Calculated properties

formula, space group, system, method, remark, result, lab value
GeSe2O6, #14, -, r2SCANh, -, calculated energy band gap 5.75 eV, "band gap = 5.27 eV (powder, optical diffuse reflectance)"
Ti3Ba3O8, #63, "gap: HSE06, wavelength: 193, period: 100, width: 30, height: 150", "Meep, on r2SCAN", -, ER of the wire-grid polarizer (WGP) at 193 nm 24.3 dB; transmittance of the wire-grid polariser at a wavelength of 193 nm 34 %, -
HfIr2, I41/amd, -, r2SCAN meta-GGA, -, shear elastic modulus 126 GPa; E-modulus 326 GPa, -
In6Ba4O13, #45, -, r2SCAN meta-GGA, -, "mean free path above which phonons carry half of the heat at 300 K (Boltzmann transport, r²SCAN) 19.9 nm; isotope-pure κph at T = 300 K, averaged over directions (BTE, r2SCAN) 1.63 W/(m K); four-phonon scattering fraction for heat-carrying modes at 300 K from the Boltzmann transport equation with r2SCAN 11.7 %", -
SnGa3Ba, #107, -, r2SCAN+rVV10, -, bulk modulus B 52 GPa, -
Tb2TeS2, #62, (013) slab, r2SCAN meta-GGA, -, surface energy γ 0.54 J/m², -
HgHo2, #62, -, "r2SCAN, for the best-conducting or the mean polarisation", above a zero of ε1 at 0.16 eV that is too damped to count, lowest plasmon resonance energy (max-conductivity or avg. polarization) 13.20 eV, -
Hf3GaO, Cmcm, (010) surface, DFT (PBEsol), -, work function 3.70 eV, -